Computed values

According to hybrid DFT (HSE06), the neutral V(Ti) defect in TiNiSi4 (space group C2/m) (pure-element reservoirs, 36-atom supercell) (remark: doubtful: it includes the strain energy of another functional's geometry) has a formation enthalpy of 3.0 eV. According to hybrid DFT (HSE06), the (110) surface of TaIrGe (space group F-43m) (8.4 Å film) has a calculated Eg^dir of 0.177 eV. At the DFT-PBEsol level, In6NSb2PAs2 (space group Cm) shows an E_f of 0.0 eV/atom. According to DFT (r2SCAN), Mg2Pd4AuBi (space group R-3m) has a V/N of 17 Å³/atom. At the DFT (r2SCAN) level, the neutral Mg(Ca) defect in CaMgIn (space group P31m) (pure-element reservoirs, 27-atom supercell) shows a formation enthalpy of 1.0 eV. At the r2SCAN+D3(BJ) level, a sheet of LaFAt2 (space group R3m) (2 layers) (remark: doubtful: the result may have an error that comes from the set-up or the analysis) shows an E_vac − E_VBM of 6.0 eV. According to hybrid DFT (HSE06), SrYCuSeTe2 (space group Cmcm) has a calculated bandgap energy of 1.4 eV. At the DFT (r2SCAN) level, the neutral V(Al) defect in Ti2WAl (space group P4/mmm) (pure-element reservoirs, 32-atom supercell) shows a formation enthalpy of 3.2 eV. At the MACE-MPA-0 (machine-learned potential) level, the Sn(Mg) defect (next to 2 Au, 4 Mg and 6 Pt) in Mg6Pt5Au (space group P2/m) (substituted fraction x = 1/12) shows an energy of substitution of 0.9 eV. At the DFT-PBEsol level, the Mn(Mg) defect in MgY4AuZn2 (space group R-3m) (substituted fraction x = 1/4) shows a mean density of states in a window of roughly ±0.4 eV centred on EF of 0.886 states/eV per atom, an electron spin polarization in an energy window around EF of -11.11 %, a net spin magnetization integrated over the cell of 2.725 μB and a highest spin magnetic moment among all atomic sites of 3.415 μB. At the DFT (r2SCAN) level, a (100)-oriented surface of ordered In0.6Al0.4Sb (space group Imm2) (4.5 Å slab) shows a surface energy σ of 0.4 J/m^2. At the SOGGA11 level, Pt substituting for Ni (8-fold site) in Ti3Ni4 (space group R-3) (1 in 16) (remark: doubtful: it includes the strain energy of another functional's geometry) shows an energy of substitution of -1.2 eV. At the HISS level, a (001)-oriented surface of KScTi2O6 (space group C2/c) (8.8 Å slab) shows an E_vac − E_VBM of 7.4 eV. According to revTPSS, the Hf(Zr) defect in ZrVB4 (space group P6/mmm) (substituted fraction x = 1/4) has a mean density of states in a window of roughly ±0.4 eV centred on EF of 0.337 states/eV per atom. At the r2SCAN+D3(BJ) level, a sheet of PtTa2Se6 (space group C2/m) (1 layer) shows an E_f of -0.7 eV/atom. According to LDA (VWN), Sn substituting for Ga in Ir3Ga2Al (space group P4/mmm) (1 in 8) (remark: doubtful: the average over energy may be far from the value at the Fermi level itself, and can even change the other way) has a mean density of states in a window of roughly ±0.4 eV centred on EF of 0.282 states/eV per atom. According to DFT (r2SCAN), Sr3As2P (space group P-62m) has a V/N of 30 Å³/atom. According to DFT (r2SCAN), the (010) surface of Y2ScAlO6 (space group P21/c) (8.3 Å film) has an E_vac − E_VBM of 6.3 eV. At the hybrid DFT (HSE06) level, the N(O) defect (3-fold site) in gadolinium niobate (space group C2/c) (substituted fraction x = 1/16) (remark: doubtful) shows a calculated maximum gap around the Fermi energy of 2.228 eV. As measured, undoped GdNbO4 (monoclinic fergusonite, C2/c) has a band gap of 4.93 eV (powder, UV-vis diffuse reflectance). At the DFT (r2SCAN) level, a (101)-oriented surface of Fe2Co4CGe2 (space group I4/mmm) (4.1 Å slab) shows a mean density of states in a window of roughly ±0.2 eV centred on EF of 0.540 states/eV per atom, an electron spin polarization in an energy window around EF of -33.94 % and a highest spin magnetic moment among all atomic sites of 2.654 μB. At the DFT (LDA) level, the neutral V(Al) defect in Ca3Mg2Al (space group Cmmm) (36 atoms/cell) shows a mean density of states in a window of roughly ±0.4 eV centred on EF of 0.750 states/eV per atom. According to DFT-PBEsol, the neutral V(Ba) defect (site 2 of 2) in Ba2NiP (space group R3m) (28 atoms/cell) has a mean density of states in a window of roughly ±0.4 eV centred on EF of 0.674 states/eV per atom. At the DFT (LDA) level, the neutral V(Li) defect in LiGeBiTe3 (space group P3m1) (pure-element reservoirs, 24-atom supercell) (remark: doubtful: it includes the strain energy of another functional's geometry) shows a formation enthalpy of 2.0 eV. At the hybrid DFT (HSE06) level, Ir substituting for Rh in RhTe6I3 (space group R-3c) (1 in 4) shows a calculated maximum gap around the Fermi energy of 1.492 eV and a calculated E_gap (HOMO-LUMO) of 1.492 eV.